Calculated properties

PET-OMAD-S (machine-learned potential) gives ZrW2MoN4 [P3m1] a C44 of 273.0 GPa, a Poisson's ratio (Voigt–Reuss–Hill average) of 0.230, a longitudinal sound speed in the polycrystalline material of 7.053 km s⁻¹, a polycrystalline shear wave velocity of 4.177 km s⁻¹ and a Debye temperature (elastic) of 631.5 K.
When Pt (Fm-3m) is measured, the C44 is 76.5 GPa (fcc), the Poisson's ratio is 0.39 (298 K, annealed), the longitudinal speed of sound is 3.96 km/s (298 K), the transverse speed of sound is 1730 m/s (293 K) and the Debye temperature is 240 K (low-temperature value). LDA gives face-centered cubic Pt a C44 of 78.50 GPa, a Poisson's ratio (Voigt–Reuss–Hill average) of 0.397, a longitudinal sound speed in the polycrystalline material of 4.264 km s⁻¹, a polycrystalline shear wave velocity of 1.761 km s⁻¹ and a Debye temperature (elastic) of 241.9 K.
As measured, CsPbCl3 (Pm-3m) has a C44 of 5.04 GPa (by ultrasound), a Poisson's ratio of 0.373 (cubic perovskite, single crystal, 323 K, isotropic Hill average from single-crystal elastic constants, ultrasonic pulse), a longitudinal speed of sound of 2.594 km/s (cubic perovskite, 323 K, isotropic Hill average from single-crystal constants, pulse ultrasonic elastic constants), a transverse speed of sound of 1.166 km/s (cubic perovskite, 323 K, isotropic Hill average from single-crystal constants, pulse ultrasonic elastic constants) and a Debye temperature of 119 K (cubic perovskite, single crystal, 323 K, from elastic constants, isotropic Hill average from single-crystal elastic constants, ultrasonic pulse). r2SCAN+D3(BJ) gives cubic CsPbCl3 a C44 of 5.41 GPa, a Poisson's ratio (Voigt–Reuss–Hill average) of 0.317, a longitudinal sound speed in the polycrystalline material of 3.138 km s⁻¹, a polycrystalline shear wave velocity of 1.624 km s⁻¹ and a Debye temperature (elastic) of 164.4 K.
In the lab, TiN (Fm-3m) shows a C44 of 163 GPa (cubic), a Poisson's ratio of 0.25, a longitudinal speed of sound of 9.4 km/s (Brillouin scattering), a transverse speed of sound of 5.72 km/s (Brillouin scattering) and a Debye temperature of 636 K (B1, calorimetric, computed per mole of metal atoms only, low-temperature specific heat). PBEsol predicts that rocksalt TiN [Fm-3m] has a C44 of 170.4 GPa, a Poisson's ratio (Voigt–Reuss–Hill average) of 0.228, a longitudinal sound speed in the polycrystalline material of 10.15 km s⁻¹, a polycrystalline shear wave velocity of 6.026 km s⁻¹ and a Debye temperature (elastic) of 944.9 K.
PET-OMAD-S (machine-learned potential) predicts that ordered Sc0.5Ga0.5N [R-3m] has a C44 of 77.65 GPa.
PET-OMAD-S (machine-learned potential) gives Hf3VC2N2 [R3m] a C44 of 185.0 GPa, a Poisson's ratio (Voigt–Reuss–Hill average) of 0.230, a longitudinal sound speed in the polycrystalline material of 6.218 km s⁻¹, a polycrystalline shear wave velocity of 3.682 km s⁻¹ and a Debye temperature (elastic) of 545.4 K.
PBEsol predicts that CsCl-type LaHg [Pm-3m] has a C44 of 26.87 GPa, a Poisson's ratio (Voigt–Reuss–Hill average) of 0.367, a longitudinal sound speed in the polycrystalline material of 2.840 km s⁻¹, a polycrystalline shear wave velocity of 1.300 km s⁻¹ and a Debye temperature (elastic) of 142.9 K.
PET-OMAD-S (machine-learned potential) gives Be3Zn3SSe5 [P3m1] a C44 of 32.22 GPa, a Poisson's ratio (Voigt–Reuss–Hill average) of 0.275, a longitudinal sound speed in the polycrystalline material of 5.073 km s⁻¹, a polycrystalline shear wave velocity of 2.826 km s⁻¹ and a Debye temperature (elastic) of 350.4 K.
PET-OMat-S (machine-learned potential) predicts that ordered Ti3Ga0.5Al0.5C [P4/mmm] has a C44 of 80.68 GPa.
MACE-MPA-0 (machine-learned potential) predicts that Au2PtSnO4 [P-3m1] has a C44 of 13.98 GPa, a Poisson's ratio (Voigt–Reuss–Hill average) of 0.426, a longitudinal sound speed in the polycrystalline material of 3.462 km s⁻¹, a polycrystalline shear wave velocity of 1.246 km s⁻¹ and a Debye temperature (elastic) of 169.8 K.
GFN1-xTB (tight binding) predicts that Ti4MoC5 [R-3m] has a C44 of 130.8 GPa.
GFN1-xTB (tight binding) predicts that GeSi5 [P3m1] has a C44 of 39.33 GPa, a Poisson's ratio (Voigt–Reuss–Hill average) of 0.273, a Vickers hardness (empirical model) of 6.701 GPa, a longitudinal sound speed in the polycrystalline material of 7.338 km s⁻¹, a polycrystalline shear wave velocity of 4.099 km s⁻¹ and a Debye temperature (elastic) of 482.5 K.
PET-MAD-S 1.6 (machine-learned potential) predicts that ordered Si0.5Ge0.5 [R-3m] (on the lattice of SiSn) has a C44 of 35.60 GPa.
PBE gives CsCl-type LiPd a C44 of 43.01 GPa, a Poisson's ratio (Voigt–Reuss–Hill average) of 0.324, a longitudinal sound speed in the polycrystalline material of 4.023 km s⁻¹, a polycrystalline shear wave velocity of 2.053 km s⁻¹ and a Debye temperature (elastic) of 288.4 K.
PBE predicts that YSc2N3 [P-3m1] (remark: doubtful) has a C44 of 134.9 GPa, a Poisson's ratio (Voigt–Reuss–Hill average) of 0.199, a longitudinal sound speed in the polycrystalline material of 8.659 km s⁻¹, a polycrystalline shear wave velocity of 5.309 km s⁻¹ and a Debye temperature (elastic) of 750.8 K.
PBEsol predicts that GeS [R3m] has a C44 of 57.58 GPa, a Poisson's ratio (Voigt–Reuss–Hill average) of 0.202, a longitudinal sound speed in the polycrystalline material of 4.908 km s⁻¹, a polycrystalline shear wave velocity of 2.999 km s⁻¹ and a Debye temperature (elastic) of 368.3 K.
SevenNet-0 (machine-learned potential) predicts that SrAgMnAs2 [I-4m2] has a C44 of 9.32 GPa, a Poisson's ratio (Voigt–Reuss–Hill average) of 0.385, a longitudinal sound speed in the polycrystalline material of 3.563 km s⁻¹, a polycrystalline shear wave velocity of 1.541 km s⁻¹ and a Debye temperature (elastic) of 182.7 K.
SevenNet-0 (machine-learned potential) gives Zn2SnGeO6 [R3] a C44 of 13.57 GPa, a Poisson's ratio (Voigt–Reuss–Hill average) of 0.405, a longitudinal sound speed in the polycrystalline material of 5.444 km s⁻¹, a polycrystalline shear wave velocity of 2.176 km s⁻¹ and a Debye temperature (elastic) of 328.7 K.
MACE-MPA-0 (machine-learned potential) predicts that CrTiZrN3 [P3m1] has a C44 of 130.2 GPa, a Poisson's ratio (Voigt–Reuss–Hill average) of 0.294, a longitudinal sound speed in the polycrystalline material of 7.819 km s⁻¹, a polycrystalline shear wave velocity of 4.226 km s⁻¹ and a Debye temperature (elastic) of 652.8 K.
MACE-MPA-0 (machine-learned potential) gives Cd5ZnS3Se3 [P3m1] a C44 of 12.54 GPa, a Poisson's ratio (Voigt–Reuss–Hill average) of 0.356, a longitudinal sound speed in the polycrystalline material of 3.690 km s⁻¹, a polycrystalline shear wave velocity of 1.747 km s⁻¹ and a Debye temperature (elastic) of 194.7 K.
PET-OMat-S (machine-learned potential) gives W5Mo2N7 [P-6m2] a C44 of 89.29 GPa, a Poisson's ratio (Voigt–Reuss–Hill average) of 0.333, a longitudinal sound speed in the polycrystalline material of 6.188 km s⁻¹, a polycrystalline shear wave velocity of 3.097 km s⁻¹ and a Debye temperature (elastic) of 475.1 K.
PBEsol predicts that In2GaP3 [I-4m2] (on the lattice of In2GaAs3) (remark: doubtful: a control may not isolate what it is meant to, or may not be quite as described) has a C44 of 41.31 GPa.
SevenNet-l3i5 (machine-learned potential) predicts that InGa4As5 [I-4m2] has a C44 of 33.78 GPa, a Poisson's ratio (Voigt–Reuss–Hill average) of 0.289, a Vickers hardness (empirical model) of 4.231 GPa, a longitudinal sound speed in the polycrystalline material of 4.296 km s⁻¹, a polycrystalline shear wave velocity of 2.340 km s⁻¹ and a Debye temperature (elastic) of 266.0 K.
MACE-MPA-0 (machine-learned potential) gives LaYAlScO6 [R3] a C44 of 46.10 GPa, a Poisson's ratio (Voigt–Reuss–Hill average) of 0.286, a longitudinal sound speed in the polycrystalline material of 6.628 km s⁻¹, a polycrystalline shear wave velocity of 3.630 km s⁻¹ and a Debye temperature (elastic) of 497.1 K.
MACE-MPA-0 (machine-learned potential) predicts that Mg2TiSnO6 [R3] has a C44 of 65.98 GPa, a Poisson's ratio (Voigt–Reuss–Hill average) of 0.289, a longitudinal sound speed in the polycrystalline material of 7.420 km s⁻¹, a polycrystalline shear wave velocity of 4.042 km s⁻¹ and a Debye temperature (elastic) of 599.7 K.
PET-OMAD-S (machine-learned potential) predicts that Li4PdCdIn2 [R3m] has a C44 of 16.75 GPa.
MACE-MPA-0 (machine-learned potential) predicts that LaLuAl2O6 [P-3m1] has a C44 of 120.3 GPa, a Poisson's ratio (Voigt–Reuss–Hill average) of 0.324, a longitudinal sound speed in the polycrystalline material of 6.119 km s⁻¹, a polycrystalline shear wave velocity of 3.123 km s⁻¹ and a Debye temperature (elastic) of 449.1 K.
PET-OMat-S (machine-learned potential) predicts that ordered Cd0.5Zn0.5S [P3m1] has a C44 of 20.90 GPa.
PBE gives double perovskite Cs2AgAsCl6 a C44 of 10.54 GPa, a Poisson's ratio (Voigt–Reuss–Hill average) of 0.338, a longitudinal sound speed in the polycrystalline material of 3.184 km s⁻¹, a polycrystalline shear wave velocity of 1.577 km s⁻¹ and a Debye temperature (elastic) of 170.6 K.
PET-MAD-S 1.6 (machine-learned potential) gives ordered Sn2.5Ge0.5C2 [R3m] a C44 of 44.27 GPa.
MACE-MPA-0 (machine-learned potential) predicts that Ni6PbSb [P4/mmm] has a C44 of 78.26 GPa.
Stillinger-Weber (force field) predicts that Cd4Zn2S3Se3 [P3m1] has a C44 of 33.68 GPa.